Computed values

With r2SCAN+rVV10, we obtain for CsCuAuBr<sub>6</sub> in P1 a cell volume per atom of 32.4 Å^3/atom. With DFT (r2SCAN), we obtain for Cu<sub>6</sub>OF<sub>11</sub> in P1 a cell volume per atom of 11.2 Å^3/atom. With r2SCAN+rVV10, we obtain for silicon(IV) selenide in P-4m2 a cell volume per atom of 24.8 Å^3/atom. Experiment gives SiSe2 (Ibam) a volume of 28.28 Å³/atom (diffraction). Calculations on RaFe<sub>2</sub>(P<sub>2</sub>O<sub>7</sub>)<sub>2</sub> in P-1 with r2SCAN+U yield a cell volume per atom of 13.8 Å^3/atom. With DFT (r2SCAN), we obtain for SrIrIn in Pnma a cell volume per atom of 23.8 Å^3/atom. Calculations on MnFe<sub>3</sub>B<sub>4</sub> in Pmm2 with DFT (r2SCAN) yield a cell volume per atom of 8.2 Å^3/atom. Calculations on ScPdAgGa in F-43m with DFT (r2SCAN) yield a cell volume per atom of 16.7 Å^3/atom. With DFT (r2SCAN), we obtain for YScZr<sub>2</sub>N<sub>4</sub> in Imma a cell volume per atom of 12.5 Å^3/atom. With DFT (r2SCAN), we obtain for Pt2CuZn6 in C2/m a cell volume per atom of 13.7 Å^3/atom. With r2SCAN+rVV10, we obtain for Tl3K2RbI6 in C2/m, no. 12 a cell volume per atom of 43.6 Å^3/atom. With r2SCAN+rVV10, we obtain for Hg<sub>3</sub>PuTe<sub>2</sub>F<sub>6</sub> in C2/m a cell volume per atom of 19.4 Å^3/atom. Calculations on Cu6InGa in Pmm2 with DFT (r2SCAN) yield a cell volume per atom of 13.0 Å^3/atom. With r2SCAN+U, we obtain for TbCuB5O10 in Ibam a cell volume per atom of 9.9 Å^3/atom. When TbCuB5O10 (Iba2) is measured, the volume is 9.91 Å³/atom (diffraction). With r2SCAN+rVV10, we obtain for BiSnSe<sub>3</sub> in P2<sub>1</sub>/m a cell volume per atom of 28.6 Å^3/atom. Calculations on Zr6ZnIn in Pm-3 with DFT (r2SCAN) yield a cell volume per atom of 21.6 Å^3/atom. With r2SCAN+U, we obtain for Ba<sub>2</sub>Sm<sub>2</sub>Fe<sub>4</sub>O<sub>11</sub> in Cmmm a cell volume per atom of 12.6 Å^3/atom. Experiment gives Ba2Sm2Fe4O11 (Pmna) a volume of 12.64 Å³/atom (diffraction). Calculations on LiInPaBr<sub>6</sub> in P-31c with r2SCAN+rVV10 yield a cell volume per atom of 33.9 Å^3/atom. Calculations on RbGaZrBr6 in P-31c with r2SCAN+rVV10 yield a cell volume per atom of 36.5 Å^3/atom. With r2SCAN+U, we obtain for Li<sub>5</sub>Cu<sub>3</sub>Ni<sub>2</sub>O<sub>10</sub> in P-1 a cell volume per atom of 8.4 Å^3/atom. Calculations on Cs<sub>3</sub>Pu<sub>2</sub>Cl<sub>9</sub> in R-3c with r2SCAN+U yield a cell volume per atom of 34.0 Å^3/atom. With DFT (r2SCAN), we obtain for Y4ZnSb in F-43m a cell volume per atom of 28.0 Å^3/atom. Calculations on Mg<sub>4</sub>Ag<sub>5</sub>In in P4/mmm with DFT (r2SCAN) yield a cell volume per atom of 18.4 Å^3/atom. With DFT (r2SCAN), we obtain for FeCo3 in I4/mmm a cell volume per atom of 11.1 Å^3/atom. Calculations on Cr<sub>5</sub>Ir<sub>6</sub>Ga in Immm with DFT (r2SCAN) yield a cell volume per atom of 13.7 Å^3/atom.